Simulation summary

Within r2SCAN, NaRbK2OI2 (space group I4mm) is found to have a calculated minimum direct energy gap of 1.765 eV.
Within PBEsol+SOC, FeHfIrZn (space group F-43m, no. 216) (at the lattice parameters of TiFeIrZn) is found to have a mean density of states in a window of roughly ±0.2 eV centred on EF of 1.075 states/eV per atom, a maximum spin magnetic moment on a single atom of 0.744 Bohr magnetons and a highest atom-resolved orbital moment mL in absolute value of 0.053 Bohr magnetons.
Within r2SCAN, Cu2ZnSnS4 (CZTS) (space group I-4, no. 82) (+1% [001] uniaxial strain) is found to have an atomic volume of 19.9 Å³/atom. Measurements on unstrained Cu2ZnSnS4 (I-4) find a volume of 20.02 Å³/atom (293 K, diffraction).
Within r2SCAN, AlIn2N3 (space group P3m1, no. 156) (-1.5% [0001] uniaxial strain) is found to have an elastic strain energy of 2.869 meV/atom and an applied uniaxial stress (σ > 0 for tension) of -4.235 GPa.
MnPtTe4 (space group P2/m, no. 10) was studied in rVV10 (remark: not the ground state; without LO-TO splitting), where its ω_max(Γ) equals 207 cm⁻¹.
C4Nb2SiTi (space group P3m1, no. 156) (+2.4% [11-20] uniaxial strain, lateral dimensions fixed) was studied in r2SCAN, where its mean nearest-neighbour distance equals 2.006 Å, its minimum first-shell distance around Nb equals 2.070 Å and its maximum first-shell Nb–neighbour separation r_max equals 2.104 Å.
IrKS2 (space group R3m, no. 160) was studied in PBEsol (remark: doubtful), where its static dielectric constant equals 10.8.
Within r2SCAN+D3(BJ)-ATM, ordered Ta5Mo0.5W0.5 (space group C2/m, no. 12) (-0.75% (001) biaxial strain) is found to have a mean density of states in a window of roughly ±0.4 eV centred on EF of 1.071 states/eV per atom.
Within MS-PBEl, RuRh2In3 (space group P4/mmm) is found to have a mean density of states in a window of roughly ±0.4 eV centred on EF of 0.417 states/eV per atom.
AlZr5 (space group Cmmm, no. 65) was studied in r2SCAN-L, where its mean density of states in a window of roughly ±0.2 eV centred on EF equals 1.099 states/eV per atom.
Within r2SCAN, ordered Mg0.25Zn0.75S0.25Se0.75 (space group Pmm2, no. 25) is found to have a ΔHf of -1.02 eV/atom.
Within rev-vdW-DF2, C2SiTi (space group R3m, no. 160) (-1% (0001) biaxial strain) is found to have a calculated minimum direct energy gap of 1.131 eV.
Within PBEsol, monoclinic hafnium oxide (space group P2_1/c, no. 14) (+1.5% shear, axes [100] and [010]) is found to have an elastic strain energy of 1.128 meV/atom and a shearing stress (τ) of 2.107 GPa.
Cl3HHg (space group P-1, no. 2) was studied in rVV10 (remark: without LO-TO splitting), where its ω_max(Γ) equals 2551 cm⁻¹.
ordered In0.5Al0.25Ga0.25S (space group P1, no. 1) was studied in WC (remark: doubtful: it includes the strain energy of another functional's geometry), where its ΔHf equals -0.66 eV/atom.
Within HSE06, CCuNb2S2 (space group P3m1, no. 156) is found to have an atomic volume of 14.6 Å³/atom.